SrCo2Al9 (P6/mmm): calculated and measured properties

Lattice constant a
- calculated, GGA-PBE: 7.905 Å
- calculated, r²SCAN: 7.845 Å
- lab: 7.91 Å (single crystal, X-ray diffraction)
- lab: 7.899 Å (powder XRD)

Lattice constant c
- calculated, r²SCAN: 3.896 Å
- calculated, GGA-PBE: 3.911 Å
- lab: 3.916 Å (powder XRD)
- lab: 3.96 Å (single crystal, X-ray diffraction)

Density
- calculated, r²SCAN: 3.58 g/cm³
- lab: 3.49 g/cm³ (single crystal, measured density)

Debye temperature
- calculated, r²SCAN: 551 K
- calculated, GGA-PBEsol: 530.1 K
- lab: 436 K (calorimetric, relaxation calorimetry)

Band gap
- calculated, PBEsol+DMFT: 0.00 eV
- calculated, PBEsol+SOC: 0.00 eV
- calculated, rMS-RPBEl: 0.00 eV
- calculated, DFT-LDA: 0.00 eV
- calculated, BEEF-vdW: 0.00 eV
- calculated, TPSS: 0.00 eV
- calculated, WC: 0.00 eV
- calculated, TM: 0.00 eV
- calculated, r²SCAN: 0.00 eV
- calculated, HSE: 0.00 eV
- calculated, r2SCAN+rVV10: 0.00 eV
- calculated, GGA-PBEsol: 0.00 eV
- lab: 0 eV (a metal, no gap)